DFT results

Q: What does r2SCAN+D3(BJ) give for MgCd$_{4}$S$_{4}$Se (space group R3m) (+2.4% (11$\bar{2}$0) biaxial strain)?
A: The calculated E$_{g}$ is 1.14 eV.

Q: What does PBEsol give for Cu$_{5}$La (space group F$\bar{4}$3m)?
A: The calculated E$_{g}$ is 0.00 eV.
In experiments on Cu5La (Haucke compound, P6/mmm), the band gap is 0 eV (a metal, no gap).

Q: What does HSEsol give for Cd3ZnSeTe3 (space group Cm)?
A: The calculated E$_{g}$ is 1.26 eV.

Task: estimate the HSE12s+SOC result for In$_{3}$MgBa$_{2}$ (space group Cm) (external pressure of 0.5 GPa).
Answer: calculated E$_{g}$ 0.00 eV

Task: estimate the rev-vdW-DF2 result for trigonal selenium (+1.5% (0001) biaxial strain).
Answer: calculated E$_{g}$ 0.58 eV
In experiments on unstrained Se (grey (trigonal), P3121), the band gap is 1.8 eV.

Task: estimate the HISS result for AgTeF6 (space group Fm-3m).
Answer: calculated E$_{g}$ 0.00 eV

Q: What does BLYP+D3 give for Sr2LuBiO6 (space group Fm-3m)?
A: The calculated E$_{g}$ is 1.19 eV.

Task: estimate the SOGGA result for In$_{4}$N$_{3}$As (space group P3m1) (-3.6% uniaxial strain parallel to [0001]).
Answer: calculated E$_{g}$ 0.00 eV

Task: estimate the PBEsol+D3 result for Al$_{2}$SrAs$_{2}$ (space group P6$_{3}$/mmc) (remark: doubtful: the gap is so narrow that the bands may be crossed or inverted).
Answer: calculated E$_{g}$ 0.07 eV

Task: estimate the HSE06 result for In$_{2}$ScYN$_{4}$ (space group Pmm2) (-1% uniaxial strain parallel to [001]).
Answer: calculated E$_{g}$ 2.54 eV

Task: estimate the PBE0 result for BiBeLi (space group P6$_{3}$mc).
Answer: calculated E$_{g}$ 1.67 eV

Task: estimate the HSE06 result for CaIr2SiGe (space group I4mm) (+1% biaxial strain in the (100) plane).
Answer: calculated E$_{g}$ 0.00 eV

Q: What does r²SCAN give for rock-salt scandium monoselenide (+0.75% (110) biaxial strain)?
A: The calculated E$_{g}$ is 0.00 eV.

Task: estimate the PBEsol+DMFT result for AlWNbTi (space group Cmm2).
Answer: calculated E$_{g}$ 0.00 eV

Q: What does vdW-DF-cx give for FeGaPb (space group F-43m) (remark: not the ground state)?
A: The calculated E$_{g}$ is 0.00 eV.

Task: estimate the r²SCAN result for Ga$_{5}$AlNi$_{2}$Ru$_{4}$ (space group I4mm).
Answer: calculated E$_{g}$ 0.00 eV

Q: What does HSE06 give for Ir$_{2}$HfSc$_{2}$ (space group P$\bar{3}$m1) (uniaxially strained by +2.25% along [11$\bar{2}$0], zero transverse strain)?
A: The calculated E$_{g}$ is 0.00 eV.

Q: What does HSE06 give for Sn$_{4}$Se$_{3}$S (space group Cm)?
A: The calculated E$_{g}$ is 1.10 eV.
When Sn4Se3S (alloy, Pnma) is measured, the band gap is 0.94 eV (300 K).

Task: estimate the QSGW result for PbCdF$_{6}$ (space group R$\bar{3}$) (in the unit cell of MgPbF$_{6}$).
Answer: calculated E$_{g}$ 7.37 eV

Q: What does TASK give for rock-salt BaO (space group Fm-3m) (at 1 GPa)?
A: The calculated E$_{g}$ is 3.29 eV.
Measurements on BaO (Fm-3m) at ambient pressure find a band gap of 4.2 eV (single crystal).

Task: estimate the HSE06 result for NbSiAs (space group P4/nmm) (-3% (110) biaxial strain).
Answer: calculated E$_{g}$ 0.00 eV
Experiment gives unstrained NbSiAs (P4/nmm) a band gap of 0 eV (a metal, no gap).

Task: estimate the LDA result for ZrHf$_{2}$SSe$_{5}$ (space group P3m1) (in the unit cell of Hf$_{2}$TiSSe$_{5}$).
Answer: calculated E$_{g}$ 0.00 eV

Task: estimate the r2SCAN+D4 result for CdNaRbTe$_{2}$ (space group I$\bar{4}$m2).
Answer: calculated E$_{g}$ 1.56 eV

Q: What does PBEsol give for MgB$_{2}$GeO$_{6}$ (space group R$\bar{3}$)?
A: The calculated E$_{g}$ is 4.48 eV.